Within r2SCAN+rVV10, GaInN2 (space group P-62m, no. 189) is found to have a calculated direct gap Eg,dir of 0.599 eV. In the lab, In0.5Ga0.5N (alloy, wurtzite, P63mc) shows a band gap of 1.75 eV (film, 295 K, optical absorption).

Within HSE06 hybrid DFT, GaIn3S2Se2 (space group P3m1, no. 156) is found to have a calculated direct gap Eg,dir of 1.330 eV.

Within DFT (PBEsol), pyrochlore lutetium hafnate (space group Fd-3m, no. 227) is found to have a calculated direct gap Eg,dir of 2.499 eV.

HfZr3O8 (space group Amm2) (+3.6% shear strain between [001] and [010]) was studied in DFT (PBEsol), where its calculated direct gap Eg,dir equals 4.191 eV.

Within DFT (PBE), marcasite-type iron diselenide (space group Pnnm, no. 58) (-1.5% [001] uniaxial strain) (remark: doubtful) is found to have a calculated direct gap Eg,dir of 0.804 eV.

Within HSE06@PBE, SeTeW (space group P-6m2, no. 187) is found to have a calculated direct gap Eg,dir of 1.133 eV.

CdSe2Zn (space group R3m, no. 160) (in the CdZnS2 lattice) was studied in DFT (PBE), where its calculated direct gap Eg,dir equals 0.940 eV. Experiment gives unstrained CdSe2Zn (alloy, F-43m) a band gap of 2.1 eV (experimental value quoted from Adachi's 2009 compilation).

HfO10Zr4 (space group Immm, no. 71) (under 12 GPa) was studied in HSE06 hybrid DFT, where its calculated direct gap Eg,dir equals 5.279 eV.